DFT results

Mg2CdHg3S6 [Cm] | r2SCAN meta-GGA | calculated density 5.341 g/cc | average distance from each atom to its closest neighbor 2.497 Å | unit-cell parameter a 7.153 Å | cell length b 12.39 Å | lattice constant c 7.112 Å | lattice angle β of the conventional cell 109.6 deg
TiGe$_2$O$_6$ [C2] | DFT (PBEsol) | calculated density 3.499 g/cc | unit-cell parameter a 9.531 Å | cell length b 4.983 Å | lattice constant c 5.780 Å | lattice angle β of the conventional cell 91.51 deg | average distance from Ti to its 4 nearest neighbors 1.809 Å
YTh3 [Pm-3m] | r2SCAN meta-GGA | calculated density 10.08 g/cc | average distance from each atom to its closest neighbor 3.576 Å | unit-cell parameter a 5.057 Å | average distance from Th to its 12 nearest neighbors 3.576 Å | average distance from Y to its 12 nearest neighbors 3.576 Å
Hf3Zn2CoGa3 [P-6] | DFT (PBEsol) | calculated density 10.81 g/cc | average distance from each atom to its closest neighbor 2.541 Å | unit-cell parameter a 6.632 Å | lattice constant c 3.767 Å | average distance from Co to its 9 nearest neighbors 2.588 Å | average distance from Zn to its 9 nearest neighbors 2.677 Å
Zn$_2$CdCaBr$_8$ [P$\bar{1}$] | PBE+D3(BJ) | calculated density 4.606 g/cc | average distance from each atom to its closest neighbor 2.682 Å | unit-cell parameter a 6.644 Å | cell length b 7.776 Å | lattice constant c 7.876 Å | average distance from Cd to its 6 nearest neighbors 2.793 Å
Ga$_2$AlInO$_6$ [Cm] | DFT (PBEsol) | calculated density 5.652 g/cc | average distance from each atom to its closest neighbor 1.881 Å | unit-cell parameter a 12.42 Å | cell length b 3.097 Å | lattice constant c 5.921 Å | lattice angle β of the conventional cell 103.3 deg
Ti$_2$N$_2$S [Cmc2$_1$] | DFT (PBEsol) | calculated density 2.924 g/cc | average distance from each atom to its closest neighbor 1.968 Å | unit-cell parameter a 11.31 Å | cell length b 5.902 Å | lattice constant c 5.302 Å | average distance from S to its 2 nearest neighbors 2.279 Å
Ba$_2$ZnPBi [Ima2] | DFT (PBE) | calculated density 5.712 g/cc | average distance from each atom to its closest neighbor 2.927 Å | unit-cell parameter a 6.848 Å | cell length b 7.097 Å | lattice constant c 13.88 Å | average distance from P to its 2 nearest neighbors 2.504 Å
ScIn2Al3N6 [P3m1] | DFT (PBE) | calculated density 4.666 g/cc | average distance from each atom to its closest neighbor 1.987 Å | unit-cell parameter a 3.340 Å | lattice constant c 16.19 Å | average distance from In to its 4 nearest neighbors 2.135 Å | average distance from Sc to its 4 nearest neighbors 2.065 Å
Mo$_3$VTe$_5$S$_3$ [Pm] | r2SCAN+D3(BJ) | calculated density 6.626 g/cc | average distance from each atom to its closest neighbor 2.535 Å | unit-cell parameter a 6.022 Å | cell length b 3.316 Å | lattice constant c 13.51 Å | lattice angle β of the conventional cell 94.61 deg
GaInB$_6$N$_4$P$_4$ [Cm] | DFT (PBEsol) | calculated density 3.862 g/cc | average distance from each atom to its closest neighbor 1.682 Å | unit-cell parameter a 12.61 Å | cell length b 2.895 Å | lattice constant c 10.13 Å | lattice angle β of the conventional cell 92.81 deg
thortveitite (scandium disilicate) [C2/m] | DFT-LDA | calculated density 3.471 g/cc | average distance from each atom to its closest neighbor 1.705 Å | unit-cell parameter a 6.429 Å | cell length b 8.417 Å | lattice constant c 4.674 Å | lattice angle β of the conventional cell 102.5 deg; vs experiment: density = 3.39 g/cm³, a = 6.503, b = 8.498, c = 4.682 Å (structure refinement, on the paper's own axes)